First-principles data

When ZnPtO3 (R-3) is calculated with DFT-HSE06, the computed minimum direct energy gap is 3.46 eV and the computed Eg (with SOC) is 3.32 eV.
We ran DFT-HSE06 on GeS (P21/m) and found that its computed minimum direct energy gap is 0.83 eV and its computed Eg (with SOC) is 0.63 eV. Measurements on GeS (Pnma) find a smallest direct gap of 1.59 eV (single crystal, 295 K, photoreflectance). Measurements on GeS (phase not stated) find a band gap of 1.65 eV (indirect, bulk).
When As2S3 (Pmn21) is calculated with r2SCAN+rVV10, the computed minimum direct energy gap is 2.43 eV. When As2S3 (phase not stated) is measured, the smallest direct gap is 2.9 eV (single crystal, 10 K, strong direct-transition edge, optical absorption).
When Ag2CdSnS4 (Pc) is calculated with DFT-HSE06, the computed minimum direct energy gap is 1.58 eV.